GW (G₀W₀@HSE06) run on 2H-WSe2, (0001)-plane biaxial strain: +4.5% finished: calculated E_gap = 0.95 eV [expt.: unstrained WSe2 (2H, P63/mmc): band gap = 1.2 eV]
HSE06 hybrid DFT run on V3Mo3Al2C4 (P3m1, no. 156), with the lattice vectors of Ta3Mo3Al2C4 finished: calculated E_gap = 0.00 eV
MS2 run on tetragonal SiS2 (I-42d) finished: calculated E_gap = 3.63 eV
v2-sregTM run on NiAl (Pmmn) finished: calculated E_gap = 0.00 eV [expt.: NiAl (CsCl structure, Pm-3m): band gap = 0 eV (metallic, no gap)]
GLLB-SC run on CuAlTe2 (I-42d, no. 122), (001)-plane biaxial strain: -1.6% finished: calculated E_gap = 2.53 eV [expt.: unstrained CuAlTe2 (I-42d): band gap = 2.06 eV (approximate)]
optPBE-vdW run on TiHfNi (Fmmm, no. 69), with the lattice vectors of TiTaNi finished: calculated E_gap = 0.00 eV
HSEsol run on Ti5NbC2N4 (Amm2, no. 38) finished: calculated E_gap = 0.00 eV
HSEsol+SOC run on Zr3Nb3Ir2 (R32, no. 155) finished: calculated E_gap = 0.00 eV
r2SCAN+D3(BJ) run on Al7P2As3Sb2 (R3m), +3% biaxial strain in the (10-10) plane, other dimensions held finished: calculated E_gap = 0.56 eV
HSE06 hybrid DFT run on K2PbSe2O8 (R-3m, no. 166) finished: calculated E_gap = 5.30 eV
HSE03 run on LiNbOsSn (F-43m, no. 216) finished: calculated E_gap = 0.79 eV
HSE06 hybrid DFT run on LiF (Fm-3m, no. 225), (110)-plane biaxial strain: -0.8% finished: calculated E_gap = 11.56 eV [expt.: unstrained LiF (Fm-3m): band gap = 14.2 eV]
HSE06 hybrid DFT run on BaBi5 (C2/m, no. 12) finished: calculated E_gap = 0.00 eV
HISS run on Sc3Pt2Zn (P4/mmm) finished: calculated E_gap = 0.00 eV
r2SCAN meta-GGA run on cubic K2LiAlH6, pressurized to 3 GPa finished: calculated E_gap = 3.33 eV
HSE06 hybrid DFT run on ZrPd3Au2 (Cmmm, no. 65), (001)-plane biaxial strain: -2% finished: calculated E_gap = 0.00 eV
B3PW91 run on CdO (P3m1) finished: calculated E_gap = 1.36 eV [expt.: CdO (Fm-3m): band gap = 0.84 eV (100 K, thermoreflectance)]
HISS+SOC run on Sc3AlO (Pm-3m, no. 221) finished: calculated E_gap = 0.00 eV
HSE06 hybrid DFT run on CsRbIn2O4 (I-4, no. 82) finished: calculated E_gap = 3.27 eV
HSE12s run on HfNi2Si2 (I4/mmm, no. 139) finished: calculated E_gap = 0.00 eV
optB88-vdW run on TlIrTe2 (P-3m1) finished: calculated E_gap = 0.00 eV
B1WC run on RaAuSeF (P4/nmm) finished: calculated E_gap = 1.11 eV
rVV10 run on ZrTi2S5Se (Cm) finished: calculated E_gap = 0.00 eV
rev-vdW-DF2 run on In3GaP2Sb2 (Cm, no. 8) finished: calculated E_gap = 0.00 eV
HSE06 hybrid DFT run on CaSnS2 (P4/mmm, no. 123), (001)-plane biaxial strain: -3% finished: calculated E_gap = 0.00 eV
PBE0+SOC run on Rb2Na4Ag2S3O (Pm, no. 6) finished: calculated E_gap = 3.65 eV
optB88-vdW run on V4NiPd (P2/m, no. 10) finished: calculated E_gap = 0.00 eV
DSH run on La3YAl4S12 (Pm) finished: calculated E_gap = 3.38 eV
r2SCAN meta-GGA run on MgS (P4_2/mnm, no. 136), with the lattice vectors of MgSe finished: calculated E_gap = 3.41 eV
rVV10 run on InS3 (P1, no. 1) finished: calculated E_gap = 0.70 eV
optB88-vdW run on SrPbZnO2ICl (Cm) finished: calculated E_gap = 2.67 eV
HSE06 hybrid DFT run on CaMg3La2 (P4/mmm, no. 123), with the lattice vectors of SrMg3La2 finished: calculated E_gap = 0.00 eV